formula	space group	system	experiment	functional	remark	result
GdCu$_2$	Imma	-1.5% biaxial strain in the (001) plane	-	r2SCAN	-	density of states within about 0.2 eV of the Fermi level 0.638 states/eV per atom; spin polarisation near the Fermi level 1.99 %; largest spin moment on one atom 7.197 μB; energy relative to the unstrained cell 2.465 meV/atom; mean in-plane stress, positive in tension -1.528 GPa
Al$_7$PSb$_6$	I-4m2	-	-	PBEsol	-	bulk modulus 57 GPa
HgF	I4/mmm	at 1 GPa	HgF (I4/mmm) at ambient pressure: density = 8.73 g/cm³ (given as specific gravity); HgF (I4/mmm) at ambient pressure: a = 3.66, c = 10.9 Å (diffraction)	HSE06+D3	-	lattice constant a 3.676 Å; density 9.834 g/cm³; change in volume -3.548 %
Mn$_4$Ir$_3$PtSn$_4$	P-43m	spins up-up-down-down	-	HSE06	doubtful	energy relative to the parallel start -73.35 meV per Mn atom
LuSiO	R-3m	+3.38% shear strain between [11-20] and [1-100]	-	PBEsol	-	calculated band gap 0.47 eV
SrCu6F8	R-3	+1.5% biaxial strain in the (0001) plane	-	r2SCAN	doubtful	hole mass (harmonic mean over directions) 5.330 m_e
CoPtNi3Al5	I4/mmm	-	-	OFR2	-	net moment 0.11 μB per atom
Ta2Nb4As3Bi3	Cm	-	-	PBEsol	-	calculated band gap 0.00 eV
Rb$_2$CaBr$_4$	I4/mmm	-	-	PET-OMat-S (machine-learned potential)	-	energy of formation -2.01 eV per atom
Hf5In11	P4mm	-	-	MACE-MPA-0 (machine-learned potential)	-	lowest optical phonon at the zone centre (negative if imaginary) 29.40 cm⁻¹
Ti$_4$Mn$_3$Fe	P4/mmm	+2% biaxial strain in the (100) plane	-	PET-OMat-S (machine-learned potential)	-	energy relative to the unstrained cell 9.731 meV/atom; mean in-plane stress, positive in tension 5.691 GPa
LaInO3	Pm-3m	-	-	RS-DDH	doubtful: the result may have an error that comes from the set-up or the analysis	onset of strong absorption (10 per μm) 5.961 eV; reflectance at 589 nm 11.19 %; refractive index at 589 nm 2.006; extinction coefficient at 589 nm 0.000; refractive index at 193 nm 2.595; extinction coefficient at 193 nm 0.454
UPdAs$_2$	P4/nmm	-	ordered moment = 1.69 μB (for U, 8.7 K, neutron diffraction)	r2SCAN	-	density of states within about 0.2 eV of the Fermi level 0.750 states/eV per atom; spin polarisation near the Fermi level 59.03 %; largest spin moment on one atom 1.724 μB
NaBa$_4$Ta$_3$O$_{12}$	Im-3m	+3% shear strain between [110] and [001]	-	PBEsol	doubtful: the result may have an error that comes from the set-up or the analysis	hole mass (harmonic mean over directions) 1.063 m_e
K2BaIrO5	Immm	at 4 GPa	-	r2SCAN	-	calculated band gap 0.00 eV
ZrTeClI	R3m	-	-	HLE17	doubtful	mean electron mass 2.93 electron masses
Ca$_2$YRuO$_6$	C2/m	-	-	HSE06	not the ground state	largest spin moment on one atom 2.218 μB
CsCdIrCl$_6$	P312	-	-	PBEsol	doubtful	hole mass (harmonic mean over directions) 2.786 m_e
BaScGeF	P4/nmm	on the lattice of BaAlGeF	-	r2SCAN	-	density of states within about 0.2 eV of the Fermi level 0.334 states/eV per atom
ordered In$_{0.25}$Ga$_{0.75}$As$_{0.75}$Sb$_{0.25}$	P3m1	-	-	PET-OMAD-S (machine-learned potential)	-	lowest optical phonon at the zone centre (negative if imaginary) 36.26 cm⁻¹
Mo$_2$Co$_5$Ir	Amm2	-	-	rev-vdW-DF2	-	density of states within about 0.2 eV of the Fermi level 0.854 states/eV per atom; spin polarisation near the Fermi level 3.23 %; largest spin moment on one atom 0.508 μB
Ba$_2$Hg$_2$PBiO	Cm	-	-	LDA	doubtful: the cells may differ in a second way, such as a distortion that only some of them made, so their differences needn't come from the stated change	density of states within about 0.2 eV of the Fermi level 0.065 states/eV per atom
Cs2TeI6	Fm-3m	-	-	r2SCAN+D3(BJ)-ATM	without LO-TO splitting	top optical phonon 158 cm⁻¹
Ni9InSn2	P4/mmm	-	-	r2SCAN	-	calculated band gap 0.00 eV
Ti$_2$RhAl$_5$	C2/m	-	-	r2SCAN	-	energy of formation -0.43 eV per atom
A15 Nb	-	-	Nb (bcc, Im-3m): shear modulus = 37.5 GPa (polycrystal, 298 K), Young's modulus = 105 GPa	PBEsol	-	density of states within about 0.2 eV of the Fermi level 1.441 states/eV per atom; shear modulus (Hill average) 3.34 GPa; Young's modulus (Hill average) 9.94 GPa; elastic constant C11 195.9 GPa; elastic constant C12 168.2 GPa; elastic constant C44 0.50 GPa
NiCo$_2$Ge$_2$	P4/mbm	at 5 GPa	-	GAM	-	calculated band gap 0.00 eV
ScNbMnFe	P4/nmm	-	-	PBEsol	-	net moment 0.08 μB per atom
VHfS$_2$Se$_2$	P-3m1	-	-	rev-vdW-DF2	-	energy of formation -1.19 eV per atom
NbZrN$_2$	P-6m2	-	-	r2SCAN	-	energy of formation -1.57 eV per atom
Sc$_2$TiPd	P4/mmm	on the lattice of Sc2ZrPd	-	PBEsol	-	bulk modulus 71 GPa
CaBiO$_2$Br	C2/m	-	-	r2SCAN	-	density 6.165 g/cm³; mean distance to the nearest neighbour 2.326 Å; lattice constant a 12.21 Å; lattice constant b 3.696 Å; lattice constant c 8.734 Å; β of the conventional cell 99.23 °